Simulation summary

Task: estimate the PBEsol result for Al₄Ga₃InLa₂ in Amm2 (uniaxial [001] strain of -1.6%).
Answer: lowest optical phonon at the zone centre (negative if imaginary) 68.03 cm⁻¹

Task: estimate the MEAM (force field) result for Co₄Ni in Immm (-1.2% (100) biaxial strain) (remark: without LO-TO splitting).
Answer: highest zone-center phonon frequency 330 cm⁻¹

Task: estimate the SevenNet-l3i5 (machine-learned potential) result for AgZrPd2 in P4/mmm.
Answer: lowest optical phonon at the zone centre (negative if imaginary) 93.20 cm⁻¹

Task: estimate the r2SCAN result for BiORbTe in R3m (remark: without LO-TO splitting).
Answer: highest zone-center phonon frequency 262 cm⁻¹

Q: What does SevenNet-l3i5 (machine-learned potential) give for Sc2PbSnO6 in R3?
A: The volume is 13.4 Å³ per atom.

Task: estimate the B3PW91 result for AgCuMgSnTe4 in I-4 (+2% uniaxial strain along [001]).
Answer: theoretical smallest direct gap 1.083 eV

Q: What does LDA give for InNTi₃ in Pm-3m (uniaxial [001] strain of +1.5%)?
A: The theoretical band gap is 0.00 eV.

Q: What does HISS give for 4H-silver (uniaxial [11-20] strain of +2.4%)?
A: The volume is 17.9 Å³ per atom.
As measured, unstrained Ag (P63/mmc) has a volume of 18.04 Å³/atom (diffraction).